coesite (SiO₂) | DFT-HSE06 | calculated smallest direct gap 7.824 eV [measured: SiO2 (P42/mnm): optical gap = 8.75 eV (single crystal, 290 K, optical absorption threshold)]
rhombohedral ordered Ba₀.₅Ca₀.₅F₂ (#166) | DFT-PBE | calculated smallest direct gap 6.414 eV
Ba2SrTi3O9 (Cmmm), -2.4% uniaxial strain along [100] | DFT-r2SCAN | calculated smallest direct gap 2.216 eV
ordered SnS₁.₅Se₀.₅, sheet | HSEsol | calculated smallest direct gap 1.861 eV
tetragonal lead hafnium tin oxide (Pb₂HfSnO₆) (#99), under an applied pressure of 10 GPa | RPBE | calculated smallest direct gap 2.718 eV
antifluorite Li2Se (Fm-3m) | GW (G0W0@PBEsol) | calculated smallest direct gap 4.935 eV
monoclinic ordered Sn₀.₅Si₀.₅O₂ (#5), uniaxial strain ∥ [001]: -3%, transverse dimensions constant | HSE06@PBE | calculated smallest direct gap 4.690 eV
W2Mo2S7Se (Pm), -2% uniaxial strain along [010] | HSE06@PBE | calculated smallest direct gap 1.766 eV
ReO3-type AlF₃, +1% equibiaxial strain in (001) | HSE06@PBE | calculated smallest direct gap 10.74 eV [measured: unstrained AlF3 (R-3c): band gap = 11.0 eV (approximate value)]
Sb2Te3, sheet, +0.8% uniaxial strain along a shortest lattice vector | HSE06@PBE | calculated smallest direct gap 1.156 eV
monoclinic beryllium mercury zinc telluride (BeHgZn₂Te₄) (#5), +1.6% equibiaxial strain in (001) | HSE06@PBE | calculated smallest direct gap 1.634 eV
MgZn2O3 (P-3m1) | GW (G0W0@PBE) | calculated smallest direct gap 3.406 eV [measured: MgZn2O3 (alloy, P63mc): band gap = 3.99 eV (film, optical transmission)]